crystal	space group	case	theory	remark	result	experiment
HfVO4	I-4m2	-	PBE	-	density of states within about 0.2 eV of the Fermi energy 0.583 states/eV per atom; spin polarization around the Fermi energy 98.60 %; max. atomic spin moment m_s 1.030 μB	-
ZnAl	Cm	(001) plane strained biaxially by -1%	PBE	-	volume 15.8 Å³ per atom	-
Al2SnWO8	Cm	under +1.12% shear between [100] and [010]	PBE	doubtful	effective mass of electrons 2.17 m₀	-
Cu6SeS5	Cm	-	PET-OMat-S (machine-learned potential)	-	lowest zone-center optical phonon frequency (negative if imaginary) 17.98 cm^-1	-
MgZnO2	P3m1	-	r2SCAN	-	calculated bandgap 2.31 eV	Mg0.5Zn0.5O (alloy): band gap = 4.5 eV (film, metastable solid solution)
Hf2TaNiSi4	Pm	-	PBEsol	-	calculated bandgap 0.00 eV	-
Sr6SnPbO2	Fm-3m	-	PBE	-	bulk modulus B 43 GPa	-
Y5AlAs6	P-6m2	-	PET-MAD-S 1.6+D3(BJ) (machine-learned potential)	-	Voigt–Reuss–Hill shear modulus 15.99 GPa; polycrystalline Young's modulus (Hill) 44.14 GPa; elastic stiffness coefficient c11 81.40 GPa; elastic stiffness coefficient c12 73.12 GPa; elastic stiffness coefficient c13 21.61 GPa; elastic stiffness coefficient c33 160.6 GPa	-
ordered Bi2S1.5Te1.5	Immm	-	rSCAN	-	density of states within about 0.2 eV of the Fermi energy 0.593 states/eV per atom	-
hcp cobalt metal	-	-	LDA	-	density of states within about 0.2 eV of the Fermi energy 1.053 states/eV per atom; spin polarization around the Fermi energy -23.58 %; max. atomic spin moment m_s 1.442 μB	ordered moment = 1.71 μB (powder, for Co)
HfMoCN	R3m	-	SevenNet-0 (machine-learned potential)	without LO-TO splitting	maximum zone-center phonon frequency (no LO-TO splitting) 529 cm^-1	-
Ta5W3	Im-3m	-	BLYP	-	density of states within about 0.2 eV of the Fermi energy 0.945 states/eV per atom	-
K4PI	R-3m	-	LDA	-	volume 39.2 Å³ per atom	-
LaNi3Pb2	P6/mmm	at 1.5 GPa	PBE	-	volume 20.0 Å³ per atom	-
CuZn5O6	P3m1	-	PBEsol	-	ΔH_f -1.30 eV/atom	-
rock-salt titanium(III) nitride	Fm-3m	-	CHGNet 0.3.0 (machine-learned potential)	-	longitudinal wave speed c_L in a polycrystal 8.080 km s⁻¹; polycrystalline shear wave velocity 3.706 km s⁻¹; Debye temperature (elastic) 585.5 K	longitudinal speed of sound = 9.4 km/s (Brillouin scattering), transverse speed of sound = 5.72 km/s (Brillouin scattering), Debye temperature = 636 K (B1, calorimetric, computed per mole of metal atoms, not per mole of all atoms, low-temperature specific heat)
BiTeCl	P63mc	+1.5% uniaxial strain along [0001]	LDA	-	volume 30.8 Å³ per atom	-
CoSn2Si	Cmce	-	PBE	-	volume 18.5 Å³ per atom	-
IrPdNiSi6	Imm2	-	PET-OMat-S (machine-learned potential)	-	bulk modulus B 149 GPa	-
ZnHgH3F	Amm2	-	PBE+D3(BJ)	-	crystallographic density D_x 6.432 g/cc; mean nearest-neighbour distance 1.706 Å; cell parameter a 3.403 Å; cell length b 6.285 Å; cell parameter along the c axis 6.952 Å; ⟨d⟩ from the Zn site to its 6 NNs 2.070 Å	-
ordered Cd0.2Zn0.8Se	I-4m2	-	LDA	-	calculated bandgap 0.95 eV	Cd0.2Zn0.8Se (alloy, zincblende, F-43m): band gap = 2.37 eV (film, 300 K, spectroscopic ellipsometry)
Mo7CrN8	Pmm2	(001) plane strained biaxially by +1.2%	PBEsol	-	maximum distance from Mo to its first-shell neighbors 2.223 Å; lattice strain Δd/d_0 of the (001) planes -0.789 %	-
ScCu2GaO4	C2/m	-	WC	doubtful: it includes the strain energy of another functional's geometry	ΔH_f -1.85 eV/atom	-
ordered Hf0.5Zr0.5O2	Cmmm	uniaxial [001] strain of +2%	PBE	-	cell parameter a 6.851 Å; cell length b 6.867 Å; cell parameter along the c axis 3.310 Å; crystallographic density D_x 7.118 g/cc; mean nearest-neighbour distance 2.102 Å; minimum first-shell distance around Zr 2.114 Å	-
Ga3AlN2Sb2	Cmm2	-	PBEsol	-	ΔH_f -0.07 eV/atom	-
MnH2O2	P-3m1	on the lattice of MgH2O2	revTPSS	-	net magnetization 1.00 μ_B/atom	-
BaPbSn2O6	I4mm	-	PBEsol	-	ΔH_f -1.91 eV/atom	-
ordered Zr0.25Hf0.75O2	P2/m	-	vdW-DF-cx	-	calculated bandgap 3.58 eV	-
ordered HfS0.5Se1.5	-	ultrathin sheet	rev-vdW-DF2	-	electron affinity (EA) 5.03 eV	-
HgZnS2	P3m1	-3.6% biaxial strain in the (0001) plane	PET-OMat-S+D3(BJ) (machine-learned potential)	-	lowest zone-center optical phonon frequency (negative if imaginary) 39.80 cm^-1	-
CoPt2Cu	P-6m2	-	EAM (force field)	-	bulk modulus B 206 GPa	-
Hf3Si3N8	R3	-	PBEsol	without LO-TO splitting	maximum zone-center phonon frequency (no LO-TO splitting) 898 cm^-1	-